DFT results

Calculations on orthorhombic Ba$_2$ZnAs$_2$ (Ibam, #72) with HSE yield a volume of 31 Å³ per atom. Experimentally, it has a volume of 30.14 Å³/atom (200 K, diffraction).
With r2SCAN+rVV10, we obtain for cubic Li$_2$PdSn (F$\bar{4}$3m, #216) a volume of 16 Å³ per atom.
With r²SCAN, we obtain for trigonal ZnGeTeO$_6$ (P312, #149) a volume of 11 Å³ per atom.
With r²SCAN, we obtain for tetragonal Fe$_2$ReAl (P4/mmm, #123) a volume of 13 Å³ per atom.
Calculations on rhombohedral Sc$_6$O (R$\bar{3}$, #148) with r2SCAN+rVV10 yield a volume of 21 Å³ per atom.
With r²SCAN, we obtain for hexagonal Np$_3$Si$_5$ (P$\bar{6}$2m, #189) a volume of 20 Å³ per atom.
With r²SCAN, we obtain for cubic ordered Mg$_{0.75}$Zn$_{0.25}$Au (Im$\bar{3}$m, #229) a volume of 17 Å³ per atom.
With r2SCAN+rVV10, we obtain for AuIn24As7Se48 (P1) a volume of 27 Å³ per atom.
Calculations on VSCl (Pmmn) with HSE06+D3 yield a volume of 20 Å³ per atom.
Calculations on monoclinic FeSb$_2$Se$_4$ (C2/m, #12) with r2SCAN+rVV10 yield a volume of 25 Å³ per atom.
Calculations on triclinic Ti$_{53}$InC$_{27}$N$_{27}$ (P1, #1) with r²SCAN yield a volume of 10 Å³ per atom.
Calculations on Y5Ir2Au (I4/mcm) with r²SCAN yield a volume of 24 Å³ per atom.
Calculations on rhombohedral Y$_6$OsO$_{12}$ (R$\bar{3}$, #148) with r²SCAN yield a volume of 13 Å³ per atom.
Calculations on HgCd8Be7O16 (I-4) with r2SCANh yield a volume of 11 Å³ per atom.
With r2SCAN+rVV10, we obtain for ZrRuSb (F-43m) a volume of 21 Å³ per atom.
Calculations on hexagonal Na$_3$Sr$_3$GaAs$_4$ (P6$_3$mc, #186) with r²SCAN yield a volume of 27 Å³ per atom. In the lab, it shows a volume of 27.33 Å³/atom (diffraction).